Simulation summary

Task: estimate the DFT-r2SCAN result for Ag2MgSnO4 [C2/m].
Answer: theoretical least direct gap 1.45 eV

Q: What does DFT-HSE06 give for tetragonal ZnGa2GeP4 [I-42m, No. 121]?
A: The theoretical least direct gap is 2.14 eV and the theoretical band gap with spin-orbit coupling is 2.02 eV.

Experimentally, Cu2ZnSiSe4 (wurtz-stannite, Pmn21) has a smallest direct gap of 2.35 eV (300 K).
Q: What does DFT-r2SCAN give for Cu2ZnSiSe4 [I-4]?
A: The theoretical least direct gap is 1.12 eV.

When As2SeS2 (amorphous) is measured, the optical gap is 2.1 eV.
Task: estimate the DFT-HSE06 result for monoclinic As2SeS2 [P21, No. 4].
Answer: theoretical least direct gap 2.30 eV and theoretical band gap with spin-orbit coupling 2.28 eV

Q: What does DFT-HSE06 give for rhombohedral KNbO3?
A: The theoretical least direct gap is 4.49 eV.

Q: What does DFT-HSE06 give for orthorhombic Sr2Sn [Pnma, No. 62]?
A: The theoretical least direct gap is 0.59 eV.

Q: What does DFT-HSE06 give for spinel MgGa2O4 [Fd-3m, No. 227]?
A: The theoretical least direct gap is 5.14 eV.

Task: estimate the DFT-HSE06 result for CuAlSi2As4 [I-42m].
Answer: theoretical least direct gap 0.90 eV

Task: estimate the DFT-HSE06 result for CsAgCuNbTe4 [Ama2].
Answer: theoretical least direct gap 1.68 eV and theoretical band gap with spin-orbit coupling 1.63 eV

Q: What does DFT-HSE06 give for triclinic Rb4Th2(P2Se6)3 [P-1, No. 2]?
A: The theoretical least direct gap is 2.39 eV and the theoretical band gap with spin-orbit coupling is 2.32 eV.

Task: estimate the HSE06+D3 result for rhombohedral Sn2O3 [R-3, No. 148].
Answer: theoretical least direct gap 3.57 eV, density 5.81 g/cm³ and energy above competing phases 100 meV/atom

Q: What does DFT-HSE06 give for tetragonal ZnAl2GeAs4 [I-42m, No. 121]?
A: The theoretical least direct gap is 1.78 eV and the theoretical band gap with spin-orbit coupling is 1.49 eV.

Task: estimate the DFT-HSE06 result for tetragonal LiBe2InTe4 [I-42m, No. 121].
Answer: theoretical least direct gap 2.68 eV, density 4.99 g/cm³ and energy above competing phases 50 meV/atom

Task: estimate the r2SCAN+rVV10 result for orthorhombic ordered Hg0.5Zn0.5Te [Ibam, No. 72].
Answer: theoretical least direct gap 1.10 eV

Task: estimate the DFT-HSE06 result for cubic Ba4Pt3Si16P4 [P-43n, No. 218].
Answer: theoretical least direct gap 0.57 eV

Q: What does r2SCANh give for trigonal ordered CaMg1.5Zn0.5P2 [P-3m1, No. 164]?
A: The theoretical least direct gap is 1.87 eV, the density is 2.72 g/cm³ and the energy above competing phases is 5 meV/atom.

Task: estimate the DFT-HSE06 result for orthorhombic CdBeSi2N4 [Pmn21, No. 31].
Answer: theoretical least direct gap 4.19 eV and theoretical band gap with spin-orbit coupling 4.16 eV

Q: What does DFT-HSE06 give for In3Al5O12 [Ia-3d]?
A: The theoretical least direct gap is 4.29 eV.

Task: estimate the DFT-HSE06 result for tetragonal CuCd2GaTe4 [I-4, No. 82].
Answer: theoretical least direct gap 1.32 eV

Q: What does DFT-HSE06 give for KMg2BiSe [Cmcm]?
A: The theoretical least direct gap is 2.09 eV.

Q: What does DFT-HSE06 give for rhombohedral TiP2Se6 [R3, No. 146]?
A: The theoretical least direct gap is 2.00 eV.

Experimentally, Cd0.5Ca0.5O (alloy, Fm-3m) has an optical gap of 2.83 eV.
Task: estimate the DFT-HSE06 result for cubic CaCdO2 [Fd-3m, No. 227].
Answer: theoretical least direct gap 3.93 eV

Q: What does DFT-HSE06 give for CaIr4Sn2Sb10 [P1]?
A: The theoretical least direct gap is 0.53 eV.

Task: estimate the DFT-HSE06 result for monoclinic HfGeS4 [C2/m, No. 12].
Answer: theoretical least direct gap 2.26 eV

Task: estimate the HSEsol result for monoclinic AuSi2P3 [Cc, No. 9].
Answer: theoretical least direct gap 0.69 eV, theoretical band gap with spin-orbit coupling 0.65 eV, density 5.13 g/cm³ and energy above competing phases 20 meV/atom

Q: What does DFT-HSE06 give for Gd2Y2O4TeCl2 [I4/mmm]?
A: The theoretical least direct gap is 2.42 eV.

Task: estimate the DFT-HSE06 result for LaPtTaO6 [P312].
Answer: theoretical least direct gap 4.03 eV

Task: estimate the DFT-HSE06 result for OsV2S6 [P63/mcm].
Answer: theoretical least direct gap 1.37 eV and theoretical band gap with spin-orbit coupling 1.22 eV

Q: What does r2SCAN+U give for orthorhombic La2Cu2O5 [Pnma, No. 62]?
A: The theoretical least direct gap is 1.73 eV.

Task: estimate the DFT-r2SCAN result for monoclinic CrWO4 [C2/m, No. 12].
Answer: theoretical least direct gap 1.10 eV

Q: What does DFT-HSE06 give for orthorhombic ZrW2N4 [Pbcn, No. 60]?
A: The theoretical least direct gap is 1.58 eV.

Q: What does DFT-HSE06 give for Ba3N2 [R-3c]?
A: The theoretical least direct gap is 0.89 eV.